DFT results

We ran SevenNet-l3i5 (machine-learned potential) on monoclinic CO2 (carbon dioxide) (space group C2, #5) (-1% (001) biaxial strain) and found that its V/N is 9 Å3/atom. Experimentally, unstrained CO2 (Pa-3) has a volume of 14.82 Å³/atom (150 K, diffraction).
We ran PBEsol on orthorhombic K2VBr3F (space group Immm, #71) (at the lattice parameters of K2VCl3F) (remark: without LO-TO splitting) and found that its maximum zone-center phonon frequency (no LO-TO splitting) is 404 1/cm.
We ran PBEsol on triclinic ordered In0.5Al0.25Ga0.25Se (space group P1, #1) (-0.8% (001) biaxial strain) and found that its a is 6.116 angstrom, its b is 6.230 angstrom, its length of lattice vector c is 6.867 angstrom, its density ρ is 5.217 g/cm^3, its ⟨dNN⟩ is 2.563 angstrom and its minimum distance from Ga to its nearest neighbors is 2.416 angstrom.
We ran HSE06 on KBi2NbO6 (space group C2/m) and found that its formation enthalpy is -1.8 eV/atom.
When LiCa2PSe (space group P4/mmm) (-1.5% biaxial strain in the (001) plane) is calculated with r2SCAN, the a is 5.333 angstrom, the length of lattice vector c is 4.474 angstrom, the density ρ is 2.572 g/cm^3, the ⟨dNN⟩ is 2.657 angstrom, the minimum distance from Ca to its nearest neighbors is 2.666 angstrom and the maximum first-shell bond length around calcium is 2.666 angstrom.
We ran HSE06 on orthorhombic Sc2SiO5 (scandium oxyorthosilicate) (space group Cmc21, #36) and found that its computed band gap Eg is 6.0 eV.
We ran r2SCAN on orthorhombic CuZnVO4 (space group Cmcm, #63) and found that its maximum phonon frequency at Γ (simulation cell) is 830.1 1/cm.
We ran PET-OMat-S (machine-learned potential) on hexagonal Pd2Ge (space group P-62m, #189) (biaxially strained by -3% in the (0001) plane, cell otherwise fixed) and found that its lowest zone-center optical phonon frequency (negative if imaginary) is 77.40 1/cm.
When orthorhombic ordered Hg0.6Zn0.4Se (space group Imm2, #44) is calculated with PBEsol, the lowest zone-center optical phonon frequency (negative if imaginary) is 21.31 1/cm, the lattice thermal conductivity at room temperature, averaged over x, y and z is 1.106 W m⁻¹ K⁻¹ and the average lattice thermal conductivity of the isotopically pure crystal at room temperature is 1.111 W m⁻¹ K⁻¹.
When rhombohedral NaFeS3 (space group R-3, #148) is calculated with PET-MAD-S 1.6 (machine-learned potential) (remark: doubtful: it relaxed to a cell whose proportions differ from the given one's by over 8%; without LO-TO splitting), the maximum zone-center phonon frequency (no LO-TO splitting) is 403 1/cm.
When NiO2 (space group R-3m) is calculated with optPBE-vdW, the lowest zone-center optical phonon frequency (negative if imaginary) is 475.7 1/cm.
We ran r2SCAN on tetragonal Ge2SiC (space group P-4m2, #115) and found that its a is 3.570 angstrom, its length of lattice vector c is 5.146 angstrom, its density ρ is 4.693 g/cm^3, its ⟨dNN⟩ is 2.149 angstrom, its minimum distance from C to its nearest neighbors is 2.092 angstrom and its maximum first-shell bond length around carbon is 2.092 angstrom.
We ran PBEsol on orthorhombic Nb2Sn (space group Cmmm, #65) and found that its V/N is 19 Å3/atom.
We ran PBEsol on orthorhombic ordered In0.25Ga0.25Al0.5P (space group Amm2, #38) and found that its isotropic shear modulus μ (Hill approximation) is 42.74 GPa, its Young's modulus (Voigt–Reuss–Hill average) is 108.9 GPa, its Poisson's ratio (Voigt–Reuss–Hill average) is 0.274, its calculated Vickers hardness (empirical relation) is 6.454 GPa and its polycrystalline P-wave velocity is 6.267 km s⁻¹.
We ran HSE03 on orthorhombic CuF2 (copper(II) fluoride) (space group Cmce, #64) and found that its maximum atom-resolved spin moment is 0.839 μB. Measurements on CuF2 (monoclinic distorted rutile, P21/c) find an ordered moment of 0.75 μB (for Cu, neutron powder diffraction).
When rhombohedral LiICl2 (space group R-3m, #166) is calculated with HSE03, the lowest zone-center optical phonon frequency (negative if imaginary) is -124.2 1/cm.
When trigonal PdAg2I6 (space group P-31m, #162) is calculated with PET-MAD-S 1.6 (machine-learned potential), the isotropic shear modulus μ (Hill approximation) is 6.26 GPa, the Young's modulus (Voigt–Reuss–Hill average) is 17.84 GPa, the single-crystal elastic constant C11 is 49.33 GPa, the single-crystal elastic constant C12 is 32.05 GPa, the single-crystal elastic constant C13 is 33.33 GPa and the single-crystal elastic constant C33 is 58.96 GPa.
We ran PBEsol on orthorhombic La2Ga3C (space group Imm2, #44) and found that its lowest zone-center optical phonon frequency (negative if imaginary) is -88.75 1/cm.
When trigonal InAl2NAs2 (space group P3m1, #156) is calculated with r2SCAN, the a is 3.858 angstrom, the length of lattice vector c is 9.368 angstrom, the density ρ is 4.574 g/cm^3, the ⟨dNN⟩ is 2.210 angstrom and the average bond length from In to its 3 closest atoms is 2.312 angstrom.
We ran r2SCAN-L on Ba2VSbO6 (space group Fm-3m) and found that its computed band gap Eg is 0.0 eV.
When rhombohedral Zr2B (space group R-3m, #166) is calculated with PBEsol, the lowest zone-center optical phonon frequency (negative if imaginary) is 43.94 1/cm.
We ran PET-MAD-S 1.6 (machine-learned potential) on rhombohedral BaSrPBr (space group R3m, #160) and found that its V/N is 35 Å3/atom.
When hexagonal CaAuSi (space group P-6m2, #187) (at the lattice parameters of SrAuSi) is calculated with rev-vdW-DF2, the DOS near EF (about ±0.2 eV) is 0.474 states/eV per atom and the mean magnitude of the group velocity on the Fermi surface is 6.457 10⁵ m/s.
When rhombohedral PbHfO3 (lead hafnate) (space group R3m, #160) (-2.25% (0001) biaxial strain) is calculated with r2SCAN, the energy relative to the unstrained structure is 14.46 meV per atom and the average in-plane stress (σxx + σyy)/2 (tensile > 0) is -7.135 GPa.